First-principles data

According to DFT-PBE, Sr2ZrTiO6 in P4/mmm has an E_form of -3.20 eV/atom. At the PET-OMat-S (machine-learned potential) level, trigonal Fe2PdNi in P3m1, #156 shows an E_form of 0.06 eV/atom. Experiment gives CdSnP2 (I-42d) a formation enthalpy of -89.8 kJ/mol, or -0.233 eV/atom. According to PET-MAD-S 1.6 (machine-learned potential), CdSnP2 in R3m has an E_form of -0.11 eV/atom. At the DFT (LDA) level, trigonal HfZr4S5Se5 in P3m1, #156 (remark: doubtful: it includes the strain energy of another functional's geometry) shows an E_form of -1.51 eV/atom. At the SevenNet-l3i5 (machine-learned potential) level, orthorhombic SrCaTi2O6 in Imm2, #44 shows an E_form of -3.13 eV/atom. At the PBE+D3(BJ) level, rhombohedral SrAl2B2Se7 in R32, #155 shows an E_form of -0.51 eV/atom. At the DFT-r2SCAN level, NaLaHfSnO6 in F-43m shows an E_form of -2.92 eV/atom. At the DFT-PBE level, orthorhombic HfZrSi2O8 in Pmmm, #47 (remark: doubtful: it includes the strain energy of another functional's geometry) shows an E_form of -2.74 eV/atom. At the DFT-PBE level, trigonal Pb4HgSnSe6 in P-3m1, #164 shows an E_form of -0.45 eV/atom. As measured, AuZn3 (Pm-3n) has a formation enthalpy of -93.8 kJ/mol (298 K). At the DFT-PBEsol level, AuZn3 in Pm-3m shows an E_form of -0.13 eV/atom. According to PET-OMat-S (machine-learned potential), CdSbS3 in C2/m (remark: doubtful: it includes the strain energy of another functional's geometry) has an E_form of -0.16 eV/atom. At the DFT (LDA) level, NaSbO2 in R-3m (remark: doubtful: it includes the strain energy of another functional's geometry) shows an E_form of -1.32 eV/atom. At the PW91 level, tetragonal ScCd2NbO6 in P4/mmm, #123 (remark: doubtful: it includes the strain energy of another functional's geometry) shows an E_form of -2.13 eV/atom. According to SevenNet-l3i5 (machine-learned potential), Ge2BiSbTe5 in R3m (remark: doubtful: it includes the strain energy of another functional's geometry) has an E_form of -0.13 eV/atom. According to DFT-PBE, orthorhombic HfZr2TiO8 in Pmm2, #25 (remark: doubtful: it includes the strain energy of another functional's geometry) has an E_form of -3.27 eV/atom. At the DFT-r2SCAN level, spinel MgNi2O4 (ferromagnetic order) (remark: doubtful: it includes the strain energy of another functional's geometry) shows an E_form of -1.63 eV/atom. At the DFT-r2SCAN level, Nb2S3Se in P-3m1 (remark: doubtful: it includes the strain energy of another functional's geometry) shows an E_form of -1.15 eV/atom. Measurements on SrTiO3 (Pm-3m) find a formation enthalpy of -1672.4 kJ/mol, or -3.4666 eV/atom (298 K). According to DFT (LDA), cubic SrTiO3 has an E_form of -3.60 eV/atom. According to PET-OMAD-S (machine-learned potential), trigonal Cd2ZnS2Se in P3m1, #156 has an E_form of -0.62 eV/atom. According to RPBE, tetragonal YMn2Ge2C in P4/mmm, #123 (ferromagnetic order) (remark: doubtful: it includes the strain energy of another functional's geometry) has an E_form of -0.34 eV/atom. According to PET-OMat-S (machine-learned potential), tetragonal Mn6NiAlC2 in P4/mmm, #123 has an E_form of -0.12 eV/atom. At the DFT-PBE level, trigonal InGa2BP4 in P3m1, #156 (ordered, space group P3m1, 10% unlike pairs) shows an E_form of -0.11 eV/atom. At the rev-vdW-DF2 level, cubic Na2PdAgF6 in Fm-3m, #225 (remark: doubtful: it includes the strain energy of another functional's geometry) shows an E_form of -1.79 eV/atom. In the lab, GeO2 (P42/mnm) shows a formation enthalpy of -2.004 eV/atom (298.15 K). According to DFT (LDA), rutile GeO2 in P42/mnm has an E_form of -2.04 eV/atom.